{"compound": "Zn2Cd3S3Te2", "space_group": "C2", "method": "DFT (PBEsol)", "formation energy from the elements [eV/atom]": -0.55}
{"compound": "YAg", "space_group": "Pm-3m", "method": "PET-OMAD-S (machine-learned potential)", "atomic volume [Å³ per atom]": 23.0, "lab value": "volume = 23.52 Å³/atom (diffraction)"}
{"compound": "La2PdGa", "space_group": "No. 123", "method": "PBEsol+DMFT", "calculated Eg [eV]": 0.00}
{"compound": "MgScHf", "space_group": "No. 107", "method": "r2SCAN meta-GGA", "softest optical mode frequency at q = 0 (negative if unstable) [cm⁻¹]": 169.4, "300 K lattice-scattering resistivity in the basal plane [μΩ-cm]": 23.28, "phonon-limited resistivity along the c axis at 300 K [μΩ-cm]": 76.24, "λep": 0.225, "electron mean free path λ (300 K) [nm]": 10.08}
{"compound": "InB4PSb4", "space_group": "No. 82", "method": "BEEF-vdW", "atomic volume [Å³ per atom]": 19.6}
{"compound": "Li2HfI6", "space_group": "No. 148", "method": "r2SCAN meta-GGA", "hole conductivity effective mass (directional harmonic mean) [m0]": 0.709}
{"compound": "Ta4AsP3", "space_group": "Cm", "method": "r2SCAN meta-GGA", "average distance from Ta to its 6 nearest neighbors [Å]": 2.553}
{"compound": "BAlAs2", "space_group": "Pmm2", "system": "+3% biaxial strain in the (001) plane, other dimensions held", "method": "PET-OMat-S+D3(BJ) (machine-learned potential)", "softest optical mode frequency at q = 0 (negative if unstable) [cm⁻¹]": 64.94}